Simulation summary

When Ga4Al3NAs6 (R3m, rhombohedral) (on the lattice of Ga4Al3NP6) is calculated with DFT-r2SCAN, the lowest optical phonon at the zone centre (negative if imaginary) is 35.08 cm⁻¹.
When MgScSn2 (P4/mmm, tetragonal) is calculated with DFT-r2SCAN, the density of states within about 0.2 eV of the Fermi level is 0.513 states/eV per atom, the Drude plasma energy (mean over directions) is 6.320 eV, the Drude plasma energy (in the basal plane) is 6.695 eV, the Drude plasma energy (along c) is 5.492 eV, the resistivity times mean free path, ρλ (mean over directions) is 10.71 10⁻¹⁶ Ω m² and the resistivity times mean free path, ρλ (in the basal plane) is 9.815 10⁻¹⁶ Ω m².
We ran PET-OMAD-S+D3(BJ) (machine-learned potential) on TiSe2Cl2 (P-1, triclinic) and found that its bulk modulus is 35 GPa.
When WSTe (P-3m1) (+1.6% biaxial strain in the (0001) plane) is calculated with HSE06+D3(BJ), the theoretical band gap is 0.7 eV.
In the lab, Fe (fcc, Fm-3m) shows an ordered moment of 0.7 μB (for Fe, metastable fcc phase). When omega-Fe is calculated with DFT-HSE06, the density of states within about 0.2 eV of the Fermi level is 0.421 states/eV per atom, the spin polarisation near the Fermi level is -48.26 % and the largest spin moment on one atom is 3.282 μB.
When ScLiSSe (R3m, rhombohedral) is calculated with DFT (LDA), the formation energy is -1.7 eV/atom.
We ran DFT-HSE06 on CoSn4 (Ccce, orthorhombic) and found that its theoretical band gap is 0.0 eV.
We ran r²SCAN+SOC on Nb6Pt3CuNi2 (C2/m, monoclinic) (at 20 GPa) and found that its volume is 14 Å³/atom.
When WC-type ZrTe is calculated with DFT-r2SCAN, the density of states within about 0.4 eV of the Fermi level is 0.234 states/eV per atom.
When Mg2NiCu3 (R-3m, rhombohedral) is calculated with TM, the volume is 13 Å³/atom.
When Pb2CdI6 (P-31m, trigonal) (-1.5% biaxial strain in the (0001) plane) is calculated with DD-RSH-CAM, the theoretical smallest direct gap is 3.875 eV.
We ran PET-MAD-S 1.6 (machine-learned potential) on Cd2HgZnS4 (R3m, rhombohedral) and found that its shear modulus (Hill average) is 16.98 GPa, its Young's modulus (Hill average) is 46.63 GPa, its elastic constant C11 is 85.30 GPa, its elastic constant C12 is 47.31 GPa, its elastic constant C13 is 44.97 GPa and its elastic constant C33 is 107.0 GPa.
When Hf2GeN (P63/mmc, hexagonal) (+1.2% biaxial strain in the (0001) plane) is calculated with DFT-r2SCAN, the lattice constant a is 3.283 Å, the lattice constant c is 13.15 Å, the density is 12.00 g/cm³, the mean distance to the nearest neighbour is 2.395 Å, the shortest distance from Hf to its first shell of neighbours is 2.262 Å and the longest distance from Hf to its first shell of neighbours is 2.262 Å.
We ran DFT-HSE06 on ZnFeSb (P4/nmm, tetragonal) (on the lattice of CuFeSb) and found that its net magnetic moment is 1.0 μB/atom.
We ran PET-OMAD-S (machine-learned potential) on Sc3RuRh2Ga3 (P-62m, hexagonal) and found that its elastic constant C44 is 57.75 GPa, its Poisson's ratio (Hill average) is 0.350, its longitudinal speed of sound in a polycrystal is 4.935 km/s, its transverse speed of sound in a polycrystal is 2.371 km/s and its elastic Debye temperature is 314.7 K.
When LiTaIrGa (F-43m, cubic) is calculated with DFT-HSE06, the theoretical band gap is 1.5 eV.
We ran PET-OMat-S (machine-learned potential) on HfCuAl5 (P4/mmm, tetragonal) and found that its formation energy is -0.2 eV/atom.
When RhSn2 (Fm-3m) is calculated with PET-MAD-S 1.6 (machine-learned potential), the lowest optical phonon at the zone centre (negative if imaginary) is 145.2 cm⁻¹.
When In4GaP4Sb (Imm2, orthorhombic) (at 6 GPa) is calculated with DFT-HSE06, the volume is 24 Å³/atom.
When V2Sn (I4/mmm) (at 9 GPa) is calculated with MACE-MPA-0 (machine-learned potential), the volume is 15 Å³/atom.
We ran DFT-r2SCAN on Y6AlGaN2 (Fm-3m, cubic) (+6.75% shear strain between [110] and [001]) and found that its mean distance to the nearest neighbour is 2.558 Å, its shortest distance from Ga to its first shell of neighbours is 3.281 Å and its longest distance from Ga to its first shell of neighbours is 3.442 Å.
As measured, unstrained RuB2 (orthorhombic layered, puckered boron honeycomb, Pmmn) has a band gap of 0 eV (metallic, no gap). When orthorhombic RuB2 (-0.5% biaxial strain in the (010) plane) is calculated with DFT-HSE06, the theoretical band gap is 0.0 eV.
When La3LuSe4F4 (Imm2, orthorhombic) is calculated with DFT-PBEsol, the mean electronic relative permittivity is 5.084 and the long-wavelength refractive index (mean over directions) is 2.255.
We ran DFT-PBEsol on Na4Ag2BrCl5 (Cmmm, orthorhombic) and found that its formation energy is -1.4 eV/atom.
When K2BaTa2O7 (I4/mmm, tetragonal) is calculated with r²SCAN+D3(BJ), the volume is 15 Å³/atom.
We ran GW (G0W0@r²SCAN) on Hf3TiS8 (C2/m) and found that its theoretical smallest direct gap is 1.108 eV.
We ran DFT-HSE06 on Mo2NiGa (F-43m, cubic) and found that its formation energy is 0.1 eV/atom.
We ran TASK on SrB2Te4 (Cccm) and found that its mean electron effective mass is 0.39 m_e.
When Mg3BN3 (tetragonal, high-pressure phase) is measured, the density is 2.75 g/cm³. We ran DFT-r2SCAN on Mg3BN3 (P4/mmm, tetragonal) (+1% uniaxial strain along [001]) and found that its lattice constant a is 3.072 Å, its lattice constant c is 7.925 Å, its density is 2.792 g/cm³, its mean distance to the nearest neighbour is 1.757 Å, its shortest distance from B to its first shell of neighbours is 1.342 Å and its longest distance from B to its first shell of neighbours is 1.342 Å.
When NbMo (Cmmm, orthorhombic) is calculated with DFT-r2SCAN, the electron-phonon coupling constant λ is 0.338 and the electrons' mean free path at 300 K is 13.58 nm.
When W3MoS7O (Pm) is calculated with DFT-r2SCAN (remark: doubtful: it includes the strain energy of another functional's geometry), the formation energy is -1.0 eV/atom.
We ran B3PW91 on ZnGa2STeSe2 (P1, triclinic) and found that its theoretical band gap is 2.6 eV.